MoCo4Al5 (P4/mmm), +2.4% biaxial strain in the (001) plane by optPBE-vdW → DOS near E_F (about ±0.2 eV) 0.746 states/eV per atom, average in-plane stress (σ_xx + σ_yy)/2 (tensile > 0) 6.007 GPa
TiPtRu2 (P21/m) by r2SCAN → mean atomic volume 14.4 Å³/atom
niobium cobalt selenide (NbCoSe₂) (No. 115), +3.6% biaxial strain in the (001) plane by vdW-DF-cx → DOS near E_F (about ±0.2 eV) 0.822 states/eV per atom, mean carrier speed at the Fermi energy 1.611 10⁵ m/s, spin polarisation in the vicinity of the Fermi level -2.27 %, highest spin magnetic moment among all atomic sites 0.611 μB, ΔE vs. the undeformed cell 25.01 meV per atom, average in-plane stress (σ_xx + σ_yy)/2 (tensile > 0) 4.941 GPa
SrLa2SnO6 (R-3) by HSE06 → unit-cell parameter a 6.117 angstrom, cell parameter along the c axis 14.53 angstrom, theoretical density 6.141 g/cm3, average distance from each atom to its closest neighbor 2.174 angstrom
LaAg5Se4 (C2/m) by r2SCAN-L → mean atomic volume 24.9 Å³/atom
magnesium nickel gallium oxide (Mg₂NiGaO₆) (No. 146), +1% biaxial strain in the (0001) plane by HSE06 → computed E_gap 0.00 eV
TiMo2Al2 (P4/mbm) by HSE12 → DOS near E_F (about ±0.2 eV) 0.106 states/eV per atom
Mg-Au-In compound MgAu₄In₂ (No. 139) by r2SCAN → formation energy from the elements -0.23 eV atom⁻¹
Zn₅HgS₅Se (No. 156), -1.6% uniaxial strain along [0001] by PET-MAD-S 1.6 (machine-learned potential) → mean atomic volume 21.0 Å³/atom
GaAl4BP6 (Cm), +1% uniaxial strain along [010] by r2SCAN → electron effective mass m* 0.37 m₀
uranium rhodium germanide (URh₂Ge₂) (No. 69) by PBEsol → formation energy from the elements -0.51 eV atom⁻¹
palladium selenide (Pd₃Se₂) (No. 63) by vdW-DF3-opt2 → DOS near E_F (about ±0.2 eV) 0.614 states/eV per atom
zircon gadolinium orthovanadate, -0.8% uniaxial strain along [001] by MACE-MPA-0+D3(BJ) (machine-learned potential) → mean atomic volume 14.0 Å³/atom [measured: unstrained GdVO4 (I41/amd): volume = 13.86 Å³/atom (293 K, diffraction)]
iron telluride (FeTe₃) (No. 11), on the lattice of TiTe3 by HSE06 → DOS near E_F (about ±0.2 eV) 0.321 states/eV per atom
GaIn₅N₂As₄ (No. 8), -3% biaxial strain in the (010) plane, other dimensions held by WC → computed E_gap 0.00 eV
NbFeBiSrO₆ (No. 146) by HSE06 → formation energy from the elements -2.23 eV atom⁻¹
TaTi2Se6 (C2/m), -3.6% biaxial strain in the (001) plane, other dimensions held by HSEsol → computed E_gap 0.00 eV
Pt-Cu-Al compound PtCu₃Al (No. 44), +1.12% shear strain between [001] and [100] by r2SCAN+D3(BJ)-ATM → DOS near E_F (about ±0.2 eV) 0.296 states/eV per atom
La-Co-Bi compound La₄CoBi₂ (No. 139) by HSE12 → computed E_gap 0.00 eV
iron cobalt germanide (FeCo₅Ge₃) (No. 193) by PET-OMat-S (machine-learned potential) → softest optical mode frequency at q = 0 (negative if unstable) 50.25 cm-1
Ta-Ir-Rh-Co compound Ta₄IrRhCo₂ (No. 38), on the lattice of Zr4IrRhCo2 by PBEsol → average distance from each atom to its closest neighbor 2.698 angstrom, average first-shell bond length around the Ta site 2.884 angstrom
Ga₄In₃P₄As₃ (No. 160), -4.5% biaxial strain in the (0001) plane by r2SCAN → ΔE vs. the undeformed cell 51.63 meV per atom, average in-plane stress (σ_xx + σ_yy)/2 (tensile > 0) -8.248 GPa
Mg4RhPd2Ag (R-3m) by PBEsol → DOS near E_F (about ±0.2 eV) 0.436 states/eV per atom
lanthanum platinum arsenide (La₂PtAs₂) (No. 194), -1.5% biaxial strain in the (0001) plane by N12 → DOS near E_F (about ±0.2 eV) 0.273 states/eV per atom, ΔE vs. the undeformed cell 6.986 meV per atom, average in-plane stress (σ_xx + σ_yy)/2 (tensile > 0) -2.777 GPa